Simulation summary

With PBEsol, we obtain for InBa2O3Br (P4/nmm) ((001)-plane biaxial strain: +1%) (remark: without LO-TO splitting) an ω_max(Γ) of 574 cm^-1.

With OFR2, we obtain for AgAlO2 (P63/mmc) (-1% biaxial strain in the (0001) plane) a calculated lowest direct bandgap of 2.644 eV.

With LDA+SOC, we obtain for L12 Ni3Ge ((111)-plane biaxial strain: -1.5%) (remark: doubtful: the average over energy may be far from the value at the Fermi level itself, and can even change the other way) a density of states within about 0.2 eV of the Fermi energy of 0.577 states/eV per atom.

With RS-DDH, we obtain for TiSn2O4 (P42/mbc) a calculated lowest direct bandgap of 2.134 eV. In the lab, it shows an optical gap of 1.5 eV (roughly, the onset of the photovoltage, at an unstated temperature, by surface photovoltage spectroscopy, on a powder).

Calculations on Pd2TaHf3 (P4mm) with PBEsol yield a density of states within about 0.2 eV of the Fermi energy of 0.638 states/eV per atom, a Hill shear modulus of 50.27 GPa, a Hill-averaged Young's modulus of 136.2 GPa, a C11 of 236.7 GPa, a C12 of 88.64 GPa and a C13 of 146.4 GPa.

Calculations on Rb2K2SeS (Pmn21) with mBEEF yield a directional harmonic mean hole mass ⟨1/m_h*⟩⁻¹ of 2.040 mₑ and a RbKS–RbKSe mixing energy (Pnma endmembers as reference) of 3.040 meV/atom.

With PET-OMat-S (machine-learned potential), we obtain for NiSc2La (P4/mmm) a lowest q = 0 optical phonon frequency ν_opt (minus sign if imaginary) of 74.82 cm^-1.

Calculations on HfSnO3 (Pm-3m) with MACE-MPA-0 (machine-learned potential) yield a volume of 14.2 Å^3/atom.